First-principles data

[r2SCAN] LaPd4In2 (I4/mmm, tetragonal): average DOS within approximately ±0.2 eV of the Fermi level = 0.435 states/eV per atom
[evGW@r2SCAN] NaLiWO4 (R3, rhombohedral) (remark: doubtful: the k-mesh, or the interpolation on it, may be too coarse): calculated E_gap = 7.90 eV
[SOGGA] Ba2CaFeSe6 (C2/m, monoclinic): average DOS within approximately ±0.4 eV of the Fermi level = 0.355 states/eV per atom, spin polarisation of the electronic states near the Fermi level = -58.78 %, largest on-site spin moment = 3.024 μB
[MACE-MPA-0 (machine-learned potential)] Sr2Ca2In2N (I4_1/amd, tetragonal): bulk modulus B_0 = 39 GPa
[HSE06] WMoCr, (100)-cut slab, about 9 Å thick (on the ordered crystal's own axes): WF = 3.92 eV
[PBEsol] YVO3 (Pnma), (001) surface, 5.2 Å film: surface energy σ = 1.50 J/m²
[HSE06] TiAg4 (100) (I4/m, tetragonal), 6.4 Å film: calculated E_gap = 0.00 eV
[BLYP] BaCa2LaNi (P4/mmm, tetragonal), neutral Ba vacancy defect (Vac_{Ba}), 30-atom cell, from the pure elements (remark: doubtful: it includes the strain energy of another functional's geometry): defect formation enthalpy ΔH_f = 0.83 eV
[PBEsol] Ni5Hg (Cmmm, orthorhombic): longitudinal wave speed c_L in a polycrystal = 5.025 km/s, S-wave velocity of the polycrystalline material = 2.506 km/s, elastic Debye temperature θ_D = 367.3 K
[vdW-DF2] Fe2ZnAl (100) (I-4m2, tetragonal), 5.4 Å film (remark: doubtful: it includes the strain energy of another functional's geometry): surface energy σ = 1.61 J/m²
[SevenNet-0 (machine-learned potential)] Mg2Cd3STe4 (100) (Imm2, orthorhombic), 9.0 Å film: surface energy σ = 0.22 J/m²
[r2SCAN] Ti2Ag5 (I4/mmm, tetragonal): V/N = 17.2 Å^3/atom
[GAM] La5As4S (Fmmm, orthorhombic), substitutional Al impurity at the As site (Al_{As}) (site 1 of 2), 1 in 12: energy of substitution = 3.88 eV
[r2SCAN] TiCo3 (P6_3/mmc, hexagonal) (remark: doubtful): formation energy per atom = -0.18 eV atom⁻¹
[r2SCAN] WOF3, substitutional Ta impurity at the W site (Ta_{W}) in a sheet, 1 in 4: lattice parameter a = 5.531 angstrom, b-axis lattice constant = 5.554 angstrom, vertical distance between the top and bottom atoms = 3.697 angstrom, mean dopant-site bond length (CN = 6) = 1.942 angstrom, relative change in area per atom = 0.635 %
[HSE06] GaBP2 (P-4m2, tetragonal), substitutional Si impurity at the B site (Si_{B}), 12.5% Si: calculated largest eigenvalue gap in the neighborhood of the Fermi level = 1.299 eV, calculated HOMO-LUMO gap = 0.000 eV
[BEEF-vdW] Gd2CCl (11-20) (R-3m, rhombohedral), 7.3 Å film: WF = 3.05 eV
[HSE06] enargite-type Cu3PS4, substitutional Si impurity at the P site (Si_{P}), 1 in 8 (remark: doubtful: the cell isn't fully relaxed): calculated largest eigenvalue gap in the neighborhood of the Fermi level = 2.448 eV, calculated HOMO-LUMO gap = 0.000 eV
[HSE06] CdZnSSe (100) (Pmn2_1, orthorhombic), 8.1 Å film: mean nearest-neighbour distance = 2.377 angstrom, film thickness measured between the outermost atomic centers = 6.463 angstrom, minimum atomic pair distance r_min = 2.257 angstrom
[AM05] Ta4Cr3 (Cmmm), W substituting for Ta (15-fold site), 1 in 16: average DOS within approximately ±0.4 eV of the Fermi level = 0.875 states/eV per atom
[HSE06] TiHf2NbC4 (R3m), (11-20) surface, 6.4 Å film (remark: doubtful: it includes the strain energy of another functional's geometry): surface energy σ = 3.63 J/m²
[LDA] Pb2CdSe3 (P-3m1, trigonal), neutral antisite Pb on the Cd sublattice (Pb_{Cd}), 24-atom cell, from the pure elements (remark: doubtful: it includes the strain energy of another functional's geometry): defect formation enthalpy ΔH_f = -0.30 eV
[ωB97X] Cs2AgFeCl6 (Fm-3m, cubic) (remark: not the ground state): calculated largest eigenvalue gap in the neighborhood of the Fermi level = 6.522 eV, calculated HOMO-LUMO gap = 6.522 eV, largest on-site spin moment = 4.068 μB [lab value: band gap 1.55 eV, ordered moment 3.5 μB (for Fe, 1.5 K, neutron powder diffraction)]
[optPBE-vdW] CsRbSb2S4 (100) (C2, monoclinic), 15.8 Å film: conduction band minimum below the vacuum level = 2.68 eV